Simulation summary

compound & symmetry & functional & cell volume per atom [Å³/atom] & experimental value \\
\hline
triclinic C11H16N6O6 & P-1, No. 2 & r2SCAN+rVV10 & 8.9 & - \\
monoclinic cesium lead beryllium chloride (CsPbBeCl5) & C2/c, No. 15 & r2SCAN+rVV10 & 30.6 & - \\
ScGa2Al3 & C2/c & r2SCAN & 17.0 & - \\
monoclinic rubidium uranium titanium sulfide (Rb3U2TiS6) & C2/m, No. 12 & r2SCAN+rVV10 & 26.1 & - \\
hexagonal La-Mg-Al compound LaMg14Al & P-6m2, No. 187 & r2SCAN & 23.6 & - \\
cubic Ca-Y-Cu-Zn compound CaYCuZn & F-43m, No. 216 & r2SCAN & 22.1 & - \\
orthorhombic WO(PO4) & Fddd, No. 70 & r2SCAN+U & 12.6 & WO(PO4) (Pna21): volume = 13.67 Å³/atom (diffraction) \\
orthorhombic lanthanum germanide (LaGe) & Pnma, No. 62 & r2SCAN & 27.0 & LaGe (Cmcm): volume = 26.46 Å³/atom (diffraction) \\
tetragonal copper manganese iodide (CuMnI4) & I-4, No. 82 & r2SCAN+U+rVV10 & 35.1 & - \\
orthorhombic zirconium tin oxide (Zr3SnO) & Cmcm, No. 63 & r2SCAN & 18.2 & - \\
monoclinic thulium molybdenum oxide (TmMoO4) & C2/c, No. 15 & r2SCAN+U & 11.7 & - \\
orthorhombic Ba-Mg-Pd compound BaMg3Pd2 & Cmcm, No. 63 & r2SCAN & 23.4 & - \\
tetragonal Ti-Mo-Ir compound Ti2MoIr & P4/mmm, No. 123 & r2SCAN & 15.1 & - \\
tetragonal gadolinium magnesium germanide (Gd2MgGe2) & P4/mbm, No. 127 & r2SCAN & 22.9 & volume = 22.77 Å³/atom (diffraction) \\
monoclinic Ba-Pt-Au-In compound Ba8Pt2AuIn & P2/m, No. 10 & r2SCAN & 48.7 & - \\
monoclinic C15H7NO3 & P2_1, No. 4 & r2SCAN+rVV10 & 9.5 & - \\
tetragonal barium platinum indium germanide (Ba2Pt4In3Ge) & P-4m2, No. 115 & r2SCAN & 23.7 & - \\
monoclinic C12H9GdN2O8 & Cc, No. 9 & r2SCAN+rVV10 & 10.1 & - \\
rhombohedral silver vanadium fluoride (Ag7VF12) & R-3, No. 148 & r2SCAN & 15.0 & - \\
orthorhombic ordered TiI1.5Br0.5 & Pmn2_1, No. 31 & r2SCAN+U+rVV10 & 33.0 & - \\
C16H14Cl2CuN4S2 & P21/c & r2SCAN+rVV10 & 11.1 & - \\
monoclinic Hg2Tl6Se2S & C2/m, No. 12 & r2SCAN+rVV10 & 30.7 & - \\
rhombohedral La-Sc-Ir compound La3ScIr8 & R3m, No. 160 & r2SCAN & 18.5 & - \\
monoclinic actinium cobalt oxide (AcCo2O6) & C2/m, No. 12 & r2SCAN+U & 12.4 & - \\